First-principles data

rhombohedral AsClSr2 (space group R-3m, No. 166) by BEEF-vdW -> V/N 32.6 Å³/atom
tetragonal H5IrSr2 (space group I4mm, No. 107), uniaxially strained by +2.4% along [001] by DFT-LDA -> lowest zone-centre optic mode frequency (negative when imaginary) 113.6 cm^-1
monoclinic ordered Ti2Mo0.5W0.5Al3 (space group C2/m, No. 12), uniaxially strained by -0.8% along [010] by r²SCAN -> V/N 15.6 Å³/atom
orthorhombic zinc germanium arsenide (space group Pna2_1, No. 33) by GGA-PBEsol -> V/N 22.3 Å³/atom [observed: ZnGeAs2 (I-42d): volume = 22.40 Å³/atom (diffraction)]
monoclinic ordered Al0.5Ga0.5SbO4 (space group P2, No. 3) by GGA-PBEsol (remark: without LO-TO splitting) -> maximum zone-center phonon frequency (no LO-TO splitting) 761 cm^-1
MgO2 (space group Pa-3), -2% biaxial strain in the (001) plane by M11 -> theoretical bandgap energy 12.25 eV [observed: MgO2 (Pa-3): optical gap = 4.41 eV (nanostructure, UV-Vis absorption)]
rhombohedral As2B7Sb5 (space group R3m, No. 160) by HSE -> V/N 16.6 Å³/atom
orthorhombic AlInO3 (space group Pmn2_1, No. 31) by HSE -> theoretical bandgap energy 3.17 eV
monoclinic magnesium metasilicate (space group C2/m, No. 12) by PET-OMAD-S (machine-learned potential) -> bulk elastic modulus 132 GPa [observed: MgSiO3 (akimotoite): bulk modulus = 212 GPa (adiabatic)]
monoclinic ClCoF (space group P2_1/m, No. 11) by r²SCAN+rVV10 (remark: without LO-TO splitting) -> maximum zone-center phonon frequency (no LO-TO splitting) 383 cm^-1
cubic CMgNi3 (space group Pm-3m, No. 221) by HSE -> theoretical bandgap energy 0.00 eV [observed: band gap = 0 eV (perovskite, a metal, no gap)]
trigonal CsGeIO6 (space group P312, No. 149) by SevenNet-0 (machine-learned potential) -> V/N 17.5 Å³/atom
tetragonal Ba2ClLuO3 (space group P4/nmm, No. 129) by r²SCAN -> lowest zone-centre optic mode frequency (negative when imaginary) 37.51 cm^-1, mean electronic dielectric constant ε_∞ 3.677, directionally averaged long-wavelength refractive index 1.918, optical anisotropy Δn (n_e − n_o) 0.015
tetragonal CaP4Pd2 (space group I4/mmm, No. 139) by HSE -> shear modulus (VRH average) 31.36 GPa, VRH-averaged elastic modulus E 85.35 GPa, c11 200.3 GPa, c12 42.90 GPa, c13 64.10 GPa, c33 176.8 GPa
tetragonal B2Mo2W (space group P4/mbm, No. 127) by r²SCAN -> formation energy per atom -0.37 eV/atom
cubic spinel germanium nitride, uniaxially strained by +1% along [001] by HSE -> V/N 9.9 Å³/atom
hexagonal CMo2Zn (space group P-6m2, No. 187) by PET-OMAD-S (machine-learned potential) -> V/N 12.7 Å³/atom
monoclinic ordered SnPtS3.5Te0.5 (space group Cm, No. 8), under +1.8% shear between [001] and [010] by HSE (remark: without LO-TO splitting) -> maximum zone-center phonon frequency (no LO-TO splitting) 345 cm^-1
tetragonal HfO6ScTa (space group P4_2nm, No. 102), +4.5% strain along [100], no Poisson relaxation by r²SCAN -> lowest zone-centre optic mode frequency (negative when imaginary) 54.95 cm^-1, mean electronic dielectric constant ε_∞ 4.652, directionally averaged long-wavelength refractive index 2.157
orthorhombic BeSSeTe2Zn3 (space group Pmm2, No. 25) by GGA-PBEsol -> bulk elastic modulus 62 GPa
tetragonal Ni2PdRuSi2 (space group P4mm, No. 99) by GGA-PBEsol -> bulk elastic modulus 232 GPa
orthorhombic silver aluminum sulfide (space group Pna2_1, No. 33), under 6 GPa pressure by DD-RSH-CAM -> theoretical bandgap energy 4.22 eV [observed: AgAlS2 (I-42d) at ambient pressure: band gap = 3.13 eV (single crystal, room-temperature gap)]
Al5N3As2 (space group R3m) by GGA-PBEsol -> V/N 14.1 Å³/atom
tetragonal Al4YZn3 (space group P4/mmm, No. 123) by PET-MAD-S 1.6 (machine-learned potential) -> bulk elastic modulus 88 GPa
monoclinic Ba2BiNbO6 (space group C2/m, No. 12) by MACE-MPA-0+D3(BJ) (machine-learned potential) -> V/N 16.1 Å³/atom
monoclinic BiLi2Te4Y (space group P2/m, No. 10) by r²SCAN -> low-frequency dielectric constant 60.0
orthorhombic AlSc2Si (space group Pmma, No. 51) by MS2 (remark: doubtful: it includes the strain energy of another functional's geometry) -> formation energy per atom -0.47 eV/atom
monoclinic Cd2HgSe3 (space group Cm, No. 8) by GGA-PBEsol -> V/N 28.4 Å³/atom
tetragonal NiPt2Rh (space group P4/mmm, No. 123) by r²SCAN -> D(E) averaged from about 0.4 eV below to about 0.4 eV above E_F 1.211 states/eV per atom, spin polarisation in the vicinity of the Fermi level -35.89 %, maximum zone-centre vibrational frequency of the computational cell 252.4 cm^-1, maximum site-projected spin moment 0.991 μ_B, excess enthalpy over a mechanical mixture of Pm-3m Ni3Rh and Pm-3m Pt3Rh -59.44 meV atom⁻¹
cubic AlO6Pb2Ta (space group Fm-3m, No. 225) by GAM -> mean electronic dielectric constant ε_∞ 6.133, directionally averaged long-wavelength refractive index 2.477, optical anisotropy Δn (n_e − n_o) 0.000
monoclinic ordered LiIn0.5Ga0.5SeTe (space group C2, No. 5) by r²SCAN -> m_e* 0.26 m₀
Cs5AuCl4 (space group I4/mmm) by GGA-PBEsol -> bulk elastic modulus 14 GPa